DFT-PBE gives the (001) face of barium monosilicide [Cmcm] (12.5 Å thick) a work function φ of 2.4 eV.

DFT-PBEsol predicts that a sheet of 3R-NbSe2 [R3m] (2 layers) has a work function φ of 5.6 eV. As measured, NbSe2 (P63/mmc) has a work function of 5.9 eV.

DFT-PBE gives the (100) face of PdAuCu2Sn2 [I4mm] (8.0 Å thick) a work function φ of 4.5 eV.

optB88-vdW gives a (0001) film of Zr3Al (~10 Å thick) a work function φ of 4.3 eV.